Task: estimate the DFT-r2SCAN result for yttrium hexaboride (Pm-3m, #221).
Answer: lattice parameter a 4.090 angstrom, mass density 3.732 g/cm^3 and mean nearest-neighbour distance 1.823 angstrom
Experiment gives it a = 4.1 Å (CaB6 type, polycrystal, Y-rich phase boundary) and a density of 3.7 g/cm³.

Task: estimate the DFT-PBE result for Li3Ag3Sn2 (Pmm2, #25) (-1.5% equibiaxial strain in (001)).
Answer: lattice parameter a 4.706 angstrom, unit-cell parameter b 6.043 angstrom, cell length c 5.088 angstrom, mass density 6.677 g/cm^3, mean nearest-neighbour distance 2.876 angstrom and minimum first-shell coordination distance d_min of Li 2.860 angstrom

Q: What does DFT-PBEsol give for BaSrPb2O6 (Imm2, #44)?
A: The lattice parameter a is 5.993 angstrom, the unit-cell parameter b is 8.457 angstrom, the cell length c is 6.052 angstrom, the mass density is 7.963 g/cm^3, the mean nearest-neighbour distance is 2.253 angstrom and the minimum first-shell coordination distance d_min of O is 2.170 angstrom.

Q: What does DFT-PBE give for CsW2O6 (Fd-3m)?
A: The lattice parameter a is 10.45 angstrom, the mass density is 6.955 g/cm^3 and the mean nearest-neighbour distance is 2.098 angstrom.
In experiments on CsW2O6 (Fd-3m), a = 10.321 Å (single crystal, 250 K, synchrotron single-crystal X-ray diffraction).

Q: What does DFT-PBEsol give for Ga2AlInO6 (R3, #146) (under an applied pressure of 6 GPa)?
A: The lattice parameter a is 5.030 angstrom, the cell length c is 13.42 angstrom, the mass density is 6.394 g/cm^3, the mean nearest-neighbour distance is 1.916 angstrom, the minimum first-shell coordination distance d_min of In is 2.064 angstrom and the longest In–X distance (X = first-shell neighbor) is 2.270 angstrom.

Task: estimate the DFT-PBE result for CoPd5Bi2 (Pmma, #51).
Answer: lattice parameter a 9.514 angstrom, unit-cell parameter b 5.874 angstrom and cell length c 4.985 angstrom

Task: estimate the DFT-PBE result for strontium zirconate (Imma, #74) (-2.4% equibiaxial strain in (001)).
Answer: lattice parameter a 5.716 angstrom, unit-cell parameter b 8.027 angstrom, cell length c 5.955 angstrom, mass density 5.515 g/cm^3, mean nearest-neighbour distance 2.168 angstrom and minimum first-shell coordination distance d_min of Zr 2.072 angstrom
As measured, unstrained SrZrO3 (Pnma) has a density of 5.48 g/cm³.

Task: estimate the DFT-PBEsol result for InGaO3 (R3c, #161).
Answer: lattice parameter a 5.267 angstrom, cell length c 13.81 angstrom, mass density 6.984 g/cm^3, mean nearest-neighbour distance 1.979 angstrom, minimum first-shell coordination distance d_min of O 1.945 angstrom and longest O–X distance (X = first-shell neighbor) 2.252 angstrom

Q: What does DFT-PBEsol give for Li2LuBiS4 (C2/m, #12)?
A: The lattice parameter a is 12.43 angstrom, the unit-cell parameter b is 3.845 angstrom, the cell length c is 6.740 angstrom, the mass density is 5.511 g/cm^3, the mean nearest-neighbour distance is 2.672 angstrom and the β (conventional cell) is 100.2 °.

Q: What does r2SCAN+D3(BJ) give for In2GaSeS3 (P3m1, #156) (under uniaxial strain of +4.5% in the [11-20] direction)?
A: The lattice parameter a is 3.907 angstrom, the cell length c is 12.63 angstrom, the mass density is 4.558 g/cm^3, the mean nearest-neighbour distance is 2.462 angstrom, the longest S–X distance (X = first-shell neighbor) is 2.731 angstrom and the average transverse strain is -2.100 %.

Task: estimate the DFT-PBE result for indium(III) telluride (Imm2, #44) (under uniaxial strain of +3% in the [001] direction).
Answer: lattice parameter a 4.442 angstrom, unit-cell parameter b 13.32 angstrom, cell length c 6.578 angstrom, mass density 5.225 g/cm^3, mean nearest-neighbour distance 2.809 angstrom and minimum first-shell coordination distance d_min of Te 2.767 angstrom
Experiment gives unstrained In2Te3 (sphalerite, F-43m) a density of 5.8 g/cm³ (high-temperature form).

Q: What does DFT-r2SCAN give for W3Ge2Si4 (Cm) (+0.75% biaxial strain in the (001) plane)?
A: The lattice parameter a is 8.631 angstrom, the unit-cell parameter b is 3.274 angstrom, the cell length c is 9.739 angstrom, the mass density is 10.57 g/cm^3, the mean nearest-neighbour distance is 2.613 angstrom and the minimum first-shell coordination distance d_min of Ge is 2.607 angstrom.

Q: What does DFT-PBEsol give for SrPbZr2O6 (Pmm2, #25) (under uniaxial strain of +1.5% in the [010] direction)?
A: The lattice parameter a is 4.104 angstrom, the unit-cell parameter b is 8.384 angstrom, the cell length c is 4.190 angstrom, the mass density is 6.602 g/cm^3, the mean nearest-neighbour distance is 2.153 angstrom and the minimum first-shell coordination distance d_min of O is 1.995 angstrom.

Q: What does DFT-PBE give for Sn3SiGe4 (P3m1, #156) (under uniaxial strain of +1% in the [0001] direction)?
A: The lattice parameter a is 4.246 angstrom, the cell length c is 14.34 angstrom, the mass density is 5.004 g/cm^3, the mean nearest-neighbour distance is 2.591 angstrom, the minimum first-shell coordination distance d_min of Sn is 2.642 angstrom and the longest Sn–X distance (X = first-shell neighbor) is 2.778 angstrom.

Task: estimate the DFT-PBE result for tantalum pentoxide (Cmmm, #65) (under uniaxial strain of +3% in the [001] direction).
Answer: lattice parameter a 3.846 angstrom, unit-cell parameter b 13.11 angstrom, cell length c 3.993 angstrom, mass density 7.290 g/cm^3, mean nearest-neighbour distance 1.956 angstrom and minimum first-shell coordination distance d_min of O 1.904 angstrom
Measurements on unstrained Ta2O5 (orthorhombic) find a density of 8.27 g/cm³.

Task: estimate the DFT-PBEsol result for TiW (Cmmm, #65).
Answer: lattice parameter a 3.141 angstrom, unit-cell parameter b 4.519 angstrom, cell length c 4.407 angstrom, mass density 12.30 g/cm^3, mean nearest-neighbour distance 2.706 angstrom and minimum first-shell coordination distance d_min of Ti 2.706 angstrom

Task: estimate the DFT-PBEsol result for NaCl-type tin monophosphide.
Answer: lattice parameter a 5.515 angstrom, mass density 5.928 g/cm^3, mean nearest-neighbour distance 2.757 angstrom, minimum first-shell coordination distance d_min of P 2.757 angstrom and longest P–X distance (X = first-shell neighbor) 2.757 angstrom
Experiment gives it a = 5.536 Å (NaCl type) and a density of 5.86 g/cm³ (NaCl type, high-pressure phase quenched to ambient, powder X-ray diffraction).

Task: estimate the DFT-PBEsol result for WC-type MoN (P-6m2) (-3% biaxial strain in the (0001) plane).
Answer: lattice parameter a 2.760 angstrom, cell length c 2.882 angstrom, mass density 9.599 g/cm^3, mean nearest-neighbour distance 2.149 angstrom, minimum first-shell coordination distance d_min of N 2.149 angstrom and longest N–X distance (X = first-shell neighbor) 2.149 angstrom
As measured, unstrained MoN (Bh, P-6m2) has a = 2.87, c = 2.81 Å. As measured, unstrained MoN (hexagonal) has a density of 9.18 g/cm³ (theoretical density).

Q: What does DFT-PBE give for Li3Ni4NbO8 (C2/m, #12) (nonmagnetic calculation)?
A: The lattice parameter a is 11.84 angstrom, the unit-cell parameter b is 5.594 angstrom, the cell length c is 5.512 angstrom, the mass density is 5.082 g/cm^3 and the mean nearest-neighbour distance is 1.953 angstrom.

Task: estimate the DFT-PBEsol result for WMoN (I41md) (+2% uniaxial strain along [110]).
Answer: lattice parameter a 4.271 angstrom, cell length c 7.854 angstrom, mass density 13.62 g/cm^3, mean nearest-neighbour distance 2.080 angstrom, minimum first-shell coordination distance d_min of N 2.079 angstrom and longest N–X distance (X = first-shell neighbor) 2.139 angstrom

Q: What does DFT-PBEsol give for HfSnGe2O8 (Cmm2, #35) (+0.75% equibiaxial strain in (001))?
A: The lattice parameter a is 6.547 angstrom, the unit-cell parameter b is 6.586 angstrom, the cell length c is 6.096 angstrom, the mass density is 7.207 g/cm^3, the mean nearest-neighbour distance is 1.932 angstrom and the minimum first-shell coordination distance d_min of Ge is 1.898 angstrom.

Q: What does DFT-PBE give for PtNiGe2 (Pmc21, #26) (+1.2% equibiaxial strain in (001))?
A: The lattice parameter a is 3.641 angstrom, the unit-cell parameter b is 6.133 angstrom, the cell length c is 5.545 angstrom, the mass density is 10.70 g/cm^3, the mean nearest-neighbour distance is 2.431 angstrom and the minimum first-shell coordination distance d_min of Ge is 2.414 angstrom.

Task: estimate the DFT-PBEsol result for GeSiO4 (Cmmm, #65) (-1.5% equibiaxial strain in (001)).
Answer: lattice parameter a 5.971 angstrom, unit-cell parameter b 6.037 angstrom, cell length c 2.810 angstrom, mass density 5.399 g/cm^3, mean nearest-neighbour distance 1.795 angstrom and minimum first-shell coordination distance d_min of Si 1.767 angstrom

Q: What does DFT-PBEsol give for TiVO4 (Cmmm) (+2.4% biaxial strain in the (100) plane)?
A: The lattice parameter a is 6.384 angstrom, the unit-cell parameter b is 6.658 angstrom, the cell length c is 2.946 angstrom, the mass density is 4.318 g/cm^3, the mean nearest-neighbour distance is 1.937 angstrom and the minimum first-shell coordination distance d_min of V is 1.929 angstrom.